First-principles data

ZrGeSi$_4$N$_8$ in Pm, monoclinic / PBE0@PBE / calculated minimum direct band gap: 4.722 eV
Cu2SnS3 in Cc, -0.8% biaxial strain in the (100) plane / DFT-PBEsol / elastic strain energy: 1.249 meV/atom / mean in-plane normal stress in the tension-positive convention: -1.156 GPa
hcp Pd in P6$_3$/mmc, hexagonal, (10-10)-plane biaxial strain: +1% / DFT-PBEsol / c: 4.605 Å / ρ$_{calc}$: 12.00 g cm⁻³ / mean NN distance: 2.703 Å / shortest Pd–neighbor distance in the first coordination shell: 2.703 Å / longest Pd–X distance (X = first-shell neighbor): 2.803 Å / relative change in the (10-10) interplanar spacing: -1.170 %; vs experiment: unstrained Pd (Fm-3m): density = 12.02 g/cm³ (at STP)
layered Li2MnO3 in C2/m, -3% biaxial strain in the (001) plane / DFT (LDA) (remark: doubtful) / m$_h$* (harmonic average over directions): 4.610 m_0
ScNbCS in R3m / PET-OMAD-S (machine-learned potential) / enthalpy of formation: -1.17 eV atom⁻¹
As2GaN3 in P3m1 / DFT-PBEsol / mean atomic volume: 15.6 Å³/atom
NbSn$_2$S$_6$ in P-3m1, trigonal, at 6 GPa / r2SCAN+rVV10 / calculated electronic band gap: 0.00 eV
Cu2ZnSnS4 in I-42m / DFT (r2SCAN) / mean atomic volume: 19.8 Å³/atom; vs experiment: Cu2ZnSnS4 (I-4): volume = 20.02 Å³/atom (293 K, diffraction)
BiAlO3 in I4/mcm / DFT (r2SCAN) / unit-cell edge length a: 5.301 Å / c: 7.616 Å / ρ$_{calc}$: 8.811 g cm⁻³ / mean NN distance: 2.013 Å; vs experiment: BiAlO3 (perovskite, R3c): density = 8.201 g/cm³ (from unit-cell volume)
Sn in P6$_3$/mmc, hexagonal / DFT-PBEsol / electronic density of states near the Fermi level (within about 0.2 eV): 0.062 states/eV per atom
Mo$_4$SSe$_4$Te$_3$ in P3m1, trigonal / PET-OMat-S+D3(BJ) (machine-learned potential) / enthalpy of formation: -0.54 eV atom⁻¹
Ni3Ta in I4/mmm, on the lattice of Ni3Fe / revPBE / calculated electronic band gap: 0.00 eV
Cd3S2Se in P3m1 / DFT-PBE / enthalpy of formation: -0.64 eV atom⁻¹
Ga$_4$Te$_2$SeS in P3m1, trigonal / DFT (LDA) (remark: without LO-TO splitting) / top zone-centre optical mode: 305 1/cm
Nb$_2$TaRe in P2/m, monoclinic / revPBE / electronic density of states near the Fermi level (within about 0.2 eV): 0.683 states/eV per atom / average electron speed at the Fermi level: 5.718 10⁵ m/s
IrCuAl in F-43m, cubic / PET-OMat-S (machine-learned potential) / Hill shear modulus: 3.25 GPa / E$_{Hill}$: 9.68 GPa / second-order elastic constant C$_{11}$: 161.7 GPa / second-order elastic constant C$_{12}$: 158.2 GPa / second-order elastic constant C$_{44}$: 4.95 GPa / polycrystalline Poisson's ratio ν (Hill average): 0.490
TiO$_2$ in P3$_2$21, trigonal, under uniaxial strain of +1.6% in the [1-100] direction / DFT (r2SCAN) / strain averaged over the two transverse directions: -0.607 %
Hg2ZnTe3 in C2, +2% biaxial strain in the (100) plane, other dimensions held / DFT-PBEsol / calculated electronic band gap: 0.31 eV
PbZrO3 in Pm-3m, at 5 GPa / revPBE / calculated electronic band gap: 2.53 eV
Al$_3$P$_2$As in P3m1, trigonal / DFT (r2SCAN) (remark: without LO-TO splitting) / top zone-centre optical mode: 443 1/cm
Pb$_5$C$_4$Ge in R3m, rhombohedral, at 1.5 GPa / DFT (LDA) / calculated electronic band gap: 0.00 eV
hexagonal La2O3 in P-3m1 / DFT (LDA) / average high-frequency dielectric constant: 4.840 / polarization-averaged long-wavelength refractive index: 2.200 / signed birefringence (n$_ε$ − n$_ω$): -0.015; vs experiment: electronic permittivity = 4 (refractive index squared), refractive index = 1.89 (at 2000 nm)
GaAlAsSb in R3m, +0.8% biaxial strain in the (0001) plane / PET-OMAD-S (machine-learned potential) / mean atomic volume: 26.2 Å³/atom
Co$_2$PtNiSi$_4$ in Pm, monoclinic, (001)-plane biaxial strain: -0.5% / DFT-PBE / mean atomic volume: 12.8 Å³/atom
TiCo$_3$ in I4/mmm, tetragonal / DFT-PBE / enthalpy of formation: -0.20 eV atom⁻¹
CoNiSi$_4$ in P4/mmm, tetragonal / GFN1-xTB (tight binding) (remark: without LO-TO splitting) / top zone-centre optical mode: 353 1/cm
Al2O3 in R3m, +1.5% uniaxial strain along [11-20] / DFT-PBE / elastic strain energy: 1.429 meV/atom / axial stress under uniaxial loading (tensile positive): 3.420 GPa
AuAg$_4$ in R-3m, rhombohedral / PET-OMAD-S (machine-learned potential) / Hill shear modulus: 39.05 GPa / E$_{Hill}$: 106.0 GPa / second-order elastic constant C$_{11}$: 184.1 GPa / second-order elastic constant C$_{12}$: 100.1 GPa / second-order elastic constant C$_{13}$: 87.05 GPa / second-order elastic constant C$_{33}$: 193.5 GPa
Ba2SrTi3O9 in Cmmm, -2% biaxial strain in the (001) plane / rigid-ion Morse (force field) / elastic strain energy: 7.430 meV/atom / mean in-plane normal stress in the tension-positive convention: -4.878 GPa
Ta$_3$ZrC$_4$ in Cmmm, orthorhombic / DFT-PBEsol / electronic density of states near the Fermi level (within about 0.2 eV): 0.302 states/eV per atom
InBiNi$_2$O$_6$ in R3, rhombohedral / CHGNet 0.3.0 (machine-learned potential) / second-order elastic constant C$_{44}$: 42.83 GPa / polycrystalline Poisson's ratio ν (Hill average): 0.323 / polycrystalline P-wave velocity: 4.332 km/s / polycrystalline transverse sound velocity: 2.213 km/s / Θ$_D$ (elastic): 322.5 K
Hf$_2$WTiO$_8$ in Cmm2, orthorhombic / PET-OMat-S (machine-learned potential) / lowest optical phonon frequency at Γ (imaginary shown as negative): -342.9 1/cm